Calculated properties

| Compound | Symmetry | System | experiment | Method | V/N [A^3/atom] |
|---|---|---|---|---|---|
| ScInSi2O7 | C2 | -1% biaxial strain in the (001) plane | - | SevenNet-l3i5 (machine-learned potential) | 12.0 |
| monoclinic V2TiWSe8 | C2/m | - | - | PBE | 20.4 |
| 4H-germanium | - | - | Ge (Fd-3m): volume 22.63 Å³/atom (diffraction) | Tersoff (force field) | 22.6 |
| monoclinic NiCo2FeB4 | Pm | -1% uniaxial strain along [010] | - | PBEsol | 7.6 |